First-principles data

[GGA-PBEsol] zinc-blende Si0.5Ge0.5 (F-43m), (001) plane strained biaxially by +1.5%: volume = 21.9 Å³ per atom
[PET-MAD-S 1.6 (machine-learned potential)] cubic MgAgZn2 (Fm-3m), at 8 GPa: volume = 14.6 Å³ per atom
[GGA-PBEsol] trigonal ordered HgSe0.5Te0.5 (P3m1), +1% [11-20] uniaxial strain: volume = 31.7 Å³ per atom
[GGA-PBE] trigonal ordered AlIn0.5Ga0.5O3 (P-3m1): volume = 10.6 Å³ per atom
[GGA-PBEsol] tetragonal BaSnHf2O6 (P4/mmm): volume = 14.2 Å³ per atom
[GGA-PBEsol] Ti (Fm-3m), +1.5% biaxial strain in the (110) plane: volume = 16.9 Å³ per atom; vs experimental value: unstrained Ti (P63/mmc): volume = 17.66 Å³/atom (diffraction)
[GGA-PBE] AlN (Fm-3m): volume = 8.5 Å³ per atom; vs experimental value: AlN (P63mc): volume = 10.43 Å³/atom (diffraction)
[GFN1-xTB (tight binding)] hexagonal TaW2MoS8 (P-6m2): volume = 17.1 Å³ per atom